Computed values

* HfTiO4 (P-4m2): GGA-PBEsol formation energy per atom -3.22 eV per atom [experimental value: HfTiO4 (orthorhombic alpha-PbO2 type, disordered, Pbcn): formation enthalpy -2034 kJ/mol (powder, 298 K, oxide-melt solution calorimetry with tabulated oxide enthalpies)]
* RuWCN (P-6m2): GGA-PBE (remark: doubtful: it includes the strain energy of another functional's geometry) formation energy per atom 0.35 eV per atom
* Ti4CN2 (#139): SevenNet-0 (machine-learned potential) formation energy per atom -1.43 eV per atom
* YbTiWO6 (#99): GGA-PBE formation energy per atom -2.70 eV per atom
* PtAg6CuAl8 (#47): DFT-LDA formation energy per atom -0.18 eV per atom
* IrCoNiSi6 (#107): PET-OMat-S (machine-learned potential) formation energy per atom -0.44 eV per atom
* V2CN (P4/mmm): GGA-PBE formation energy per atom -0.75 eV per atom
* AgIn (#123), initially P4/mmm: r²SCAN formation energy per atom 0.01 eV per atom
* HgClI (P-4m2): PET-MAD-S 1.6+D3(BJ) (machine-learned potential) formation energy per atom -0.67 eV per atom
* CoRh4Al5 (P4/m): GGA-PBE (remark: doubtful: it includes the strain energy of another functional's geometry) formation energy per atom -0.96 eV per atom
* HfTaNb2C4 (#65): MACE-MPA-0 (machine-learned potential) formation energy per atom -0.73 eV per atom
* HfZrTi2O8 (#3): DFT-LDA (remark: doubtful: it includes the strain energy of another functional's geometry) formation energy per atom -3.63 eV per atom
* SnGe2O6 (#21): MACE-MPA-0+D3(BJ) (machine-learned potential) formation energy per atom -1.65 eV per atom
* Ti3HfCN3 (#38): PET-OMat-S (machine-learned potential) formation energy per atom -1.57 eV per atom
* BiTe (bismuth monotelluride) (#225): DFT-LDA (remark: doubtful: it includes the strain energy of another functional's geometry) formation energy per atom -0.08 eV per atom [experimental value: BiTe (P-3m1): formation enthalpy -34 kJ/mol (298 K, EMF of concentration cells)]
* HfVNbS6 (#156): PBE+D3(BJ) formation energy per atom -1.21 eV per atom